hexagonal HfWCS (P-6m2, no. 187)
functional: GGA-PBEsol
cell volume per atom: 13.5 Å³ per atom

Al2S2ClBr (Cm), +1.2% biaxial strain in the (010) plane
functional: rVV10
cell volume per atom: 25.5 Å³ per atom

cubic tungsten dioxide (WO2) (Fm-3m, no. 225), at 10 GPa
functional: r²SCAN
cell volume per atom: 9.6 Å³ per atom
measured: WO2 (P21/c) at ambient pressure: volume 11.09 Å³/atom (diffraction)

tetragonal beryllium selenide (BeSe) (P4/nmm, no. 129), +0.5% uniaxial strain along [100]
functional: HSE06+D3
cell volume per atom: 18.7 Å³ per atom

monoclinic Zr3Nb3C4 (C2, no. 5)
functional: r2SCAN+D3(BJ)-ATM
cell volume per atom: 14.1 Å³ per atom

TaW (P21/m)
functional: TM
cell volume per atom: 16.7 Å³ per atom

tetragonal NiRh3Zr8 (P422, no. 89)
functional: SevenNet-l3i5 (machine-learned potential)
cell volume per atom: 19.9 Å³ per atom

monoclinic Cu2HgSnTe3Se (Cm, no. 8)
functional: HISS
cell volume per atom: 28.6 Å³ per atom